r²SCAN+rVV10 gives Ti6KSb8 (P6/mmm, no. 191) a volumetric mass density of 5.71 g/cc, a cohesive energy of 4.02 eV/atom and a density of states at the Fermi level of 0.528 per eV per atom.
HSE06 hybrid DFT predicts that Be3MgTe4 (I-42m, no. 121) has a calculated energy band gap of 2.76 eV.
r²SCAN+rVV10 gives GeAs2O7 (P21, no. 4) a shear modulus of elasticity of 37 GPa and an E-modulus of 96 GPa.
r2SCAN meta-GGA predicts that InY4Te3 (Pm-3m, no. 221) has an enthalpy of formation of -1.33 eV/atom.
r²SCAN+rVV10 gives ordered Sn0.5Ge0.5S2 (Pban, no. 50) a volumetric mass density of 3.67 g/cc, an E_compound − E_competing phases of 63 meV per atom and a cohesive energy of 3.70 eV/atom.
HSE06 hybrid DFT predicts that FeHo7I12 (R-3, no. 148) (remark: 4f levels left out) has a calculated energy band gap of 0.52 eV.
HSE06 hybrid DFT predicts that Ga2Zn5Mg6Sb2O18F2 (I-4, no. 82) has a calculated energy band gap of 3.70 eV.
r²SCAN+rVV10 predicts that a (114) slab of AgBa8Li3Na4Te8F8 (P-42m, no. 111) has a surface energy γ of 0.49 J/m^2.
r2SCAN meta-GGA predicts that MoGeSi (P4/nmm, no. 129) has a shear modulus of elasticity of 141 GPa and an E-modulus of 337 GPa.
r2SCAN meta-GGA predicts that Pt8Ti8Ge4Si3Sb (I-4m2, no. 119) has a magnetic moment of 0.00 μB/atom.
RPBE gives the (01-12) surface of CrRhO3 (R-3) a DFT-RPBE adsorption energy Ead of molecularly adsorbed CO2 of -0.11 eV.
r2SCAN meta-GGA predicts that a (100) slab of Ga2YLaCa2O8 (Pmc21, no. 26) has a surface energy γ of 1.14 J/m^2.
r2SCAN meta-GGA predicts that Nb2TaBa2CsO10 (P4/mmm, no. 123) has a shear modulus of elasticity of 52 GPa and an E-modulus of 132 GPa.
r2SCAN meta-GGA predicts that Ti2CrTc3 (Cmmm) has a volumetric mass density of 8.65 g/cc, an E_compound − E_competing phases of 71 meV per atom, a cohesive energy of 5.62 eV/atom and a density of states at the Fermi level of 0.59 per eV per atom.
HSE06 hybrid DFT predicts that trirutile-type magnesium tantalate has a calculated energy band gap of 4.46 eV. Measurements on MgTa2O6 (P42/mnm) find a band gap of 4.28 eV (absorption edge in optical transmission).
HSE06 hybrid DFT gives LiGeSi3As4 (Cm) a calculated energy band gap of 1.96 eV.